Q: What does Boltzmann equation in PET-MAD, on a structure that the potential relaxed and DFT didn't give for Cs<sub>2</sub>BaMo<sub>2</sub>O<sub>8</sub> (C2/c) (temperature: 300)?
A: The phonon ⟨Γ/ω⟩ at room temperature (MLIP, BTE) is 14.12 %.

Q: What does r2SCAN give for Na<sub>2</sub>BaO (P4/nmm)?
A: The ρ<sub>calc</sub> is 2.83 g/cm^3, the ΔE vs. competing phases is 23 meV/atom, the cohesion energy is 3.11 eV atom⁻¹ and the DOS(E<sub>F</sub>) is 0.26 per eV per atom.

Q: What does r2SCAN give for MnAl<sub>2</sub>CrN<sub>4</sub> (I-4)?
A: The formation energy is -1.00 eV atom⁻¹.

Q: What does r2SCAN give for MoBO3 (R-3c, rhombohedral)?
A: The formation energy is -2.17 eV atom⁻¹.

Task: estimate the a learned potential, in random cells that it relaxed and DFT didn't result for Ti<sub>2</sub>Nb<sub>2</sub>V<sub>3</sub>Zn<sub>5</sub> (P-6m2) (pair: V Zn).
Answer: ordering energy from a machine-learning potential, with cells relaxed by the potential rather than by DFT 64 meV/atom

Task: estimate the r2SCAN result for GaSnNbO<sub>6</sub> (I-4).
Answer: B<sub>0</sub> 206 GPa

Task: estimate the r2SCAN, for the best-conducting or the mean polarisation result for Sc<sub>3</sub>HfTiN<sub>5</sub> (R3m).
Answer: lowest plasmon energy for the most conductive or the average polarisation 2.05 eV

Task: estimate the DD-r2SCANH with spin-orbit coupling result for CsKMgCl<sub>4</sub> (Pnma).
Answer: calculated band-gap energy 9.05 eV

Task: estimate the PBEsol result for HfNb6Mo5 (P4/mmm).
Answer: calculated band-gap energy 0.00 eV

Task: estimate the r2SCAN+U result for PbMnGeO5 (Pbam).
Answer: volume 11.8 Å³/atom

Q: What does r2SCANh give for T2-MgAl<sub>2</sub>C<sub>2</sub>?
A: The ε<sub>∞</sub> is 7.01, the lowest optical phonon frequency at Γ is 223 1/cm and the maximum phonon frequency ω<sub>max</sub> at Γ (with NAC) is 851 1/cm.

Task: estimate the HSE06 result for Pm<sub>2</sub>Si<sub>2</sub>O<sub>7</sub> (P2<sub>1</sub>/c) (remark: 4f levels left out).
Answer: calculated minimum direct band gap 7.00 eV and calculated band gap including spin-orbit coupling 6.94 eV

Task: estimate the DD-r2SCANH with spin-orbit coupling result for chalcopyrite zinc germanium nitride.
Answer: calculated band-gap energy 3.41 eV
Experimentally, ZnGeN2 (Pna21) has a band gap of 3.2 eV (powder, diffuse reflectance at room temperature).

Q: What does r2SCAN give for CuNi<sub>8</sub>F<sub>24</sub> (Pmmm)?
A: The ρλ product is 36.9 10⁻¹⁶ Ω m², the best-axis resistivity scaling figure of merit ρ<sub>0</sub> × λ is 34.1 10⁻¹⁶ Ω m², the worst-axis ρλ product is 43.2 10⁻¹⁶ Ω m² and the current spin polarization P (majority minus minority) is 100 %.

Q: What does r2SCAN, for the best-conducting or the mean polarisation give for Mg<sub>6</sub>Ti<sub>3</sub>C<sub>2</sub>O<sub>7</sub> (P-3m1) (remark: above a zero of ε1 at 1.66 eV that is too damped to count)?
A: The lowest plasmon energy for the most conductive or the average polarisation is 18.51 eV.

Task: estimate the r2SCAN result for SrTh<sub>2</sub>GeNb<sub>2</sub>O<sub>12</sub> (C2/c).
Answer: elastic shear modulus 58 GPa and elastic modulus (E) 155 GPa